Calculated properties

GaPV2O8 (space group No. 12) was studied in SevenNet-l3i5 (machine-learned potential), where its average volume per atom equals 11.3 Å^3/atom.

magnesiocoulsonite (MgV2O4) (+2% biaxial strain parallel to (001)) was studied in MACE-MPA-0 (machine-learned potential) (remark: not the ground state), where its average volume per atom equals 11.6 Å^3/atom. Measurements on unstrained MgV2O4 (Fd-3m) find a volume of 10.66 Å³/atom (diffraction).

Within PBEsol+D3(BJ), Ag2ZnCl4 (space group No. 82) is found to have an average volume per atom of 22.5 Å^3/atom.

Within PET-OMat-S+D3(BJ) (machine-learned potential), Sc2In2AlN5 (space group No. 166) (external pressure of 3 GPa) is found to have an average volume per atom of 11.1 Å^3/atom.

Within PET-OMat-S (machine-learned potential), Ga3AlPAs3 (space group No. 25) is found to have an average volume per atom of 23.0 Å^3/atom.

Ti2ZrC3 (space group No. 71) was studied in DFT-PBEsol, where its average volume per atom equals 10.9 Å^3/atom.

Within PET-MAD-S 1.6 (machine-learned potential), Cu3BiS4 (space group No. 121) is found to have an average volume per atom of 20.2 Å^3/atom.

Within r2SCAN+rVV10, VTaNbC3 (space group P-3m1) is found to have an average volume per atom of 10.4 Å^3/atom.

TiCu (space group No. 51) was studied in MACE-MPA-0 (machine-learned potential), where its average volume per atom equals 14.4 Å^3/atom. In experiments on TiCu (P4/mmm), the volume is 14.08 Å³/atom (diffraction).

Within DFT-r2SCAN, Cs4Zn4AsP3 (space group No. 44) is found to have an average volume per atom of 28.9 Å^3/atom.

B3As2Sb (space group No. 119) (-1% biaxial strain parallel to (001)) was studied in PET-OMAD-S (machine-learned potential), where its average volume per atom equals 14.8 Å^3/atom.

Within AM05, TiRu3 (space group P63/mmc) is found to have an average volume per atom of 13.6 Å^3/atom.

Ti2Sn (space group P63/mmc) (-3% biaxial strain in the (0001) plane) was studied in HSE12, where its average volume per atom equals 17.0 Å^3/atom. Experiment gives unstrained Ti2Sn (P63/mmc) a volume of 17.81 Å³/atom (diffraction).

Within rVV10, OsHBr6 (space group No. 12) (external pressure of 2 GPa) is found to have an average volume per atom of 24.3 Å^3/atom.

Within MACE-MPA-0+D3(BJ) (machine-learned potential), tetrafluorogermane (space group No. 217) is found to have an average volume per atom of 17.5 Å^3/atom. Experimentally, it has a volume of 16.50 Å³/atom (diffraction).

In3NP2 (space group No. 44) was studied in PET-OMAD-S (machine-learned potential), where its average volume per atom equals 21.6 Å^3/atom.

Within PET-MAD-S 1.6 (machine-learned potential), NiPtPd8Bi2 (space group C2/m) (at 3 GPa) is found to have an average volume per atom of 15.8 Å^3/atom.

Within optPBE-vdW, Ba3Mg2Cu2P4 (space group No. 164) is found to have an average volume per atom of 24.5 Å^3/atom.

Li2Ba2ZrSe5 (space group No. 12) was studied in BEEF-vdW, where its average volume per atom equals 27.1 Å^3/atom.

VRuFe4 (space group No. 216) was studied in TM (remark: doubtful), where its average volume per atom equals 11.7 Å^3/atom.

Ni4In5Sn3 (space group No. 215) was studied in SCAN, where its average volume per atom equals 19.2 Å^3/atom.

Within EAM (force field), Ru (space group Fmm2) is found to have an average volume per atom of 13.4 Å^3/atom. As measured, Ru (P63/mmc) has a volume of 13.57 Å³/atom (diffraction).

Within DFT-r2SCAN, AgMgBO3 (space group No. 2) is found to have an average volume per atom of 11.0 Å^3/atom.

Ba2OsBiO6 (space group No. 148) was studied in DFT-PBEsol (remark: not the ground state), where its average volume per atom equals 15.1 Å^3/atom.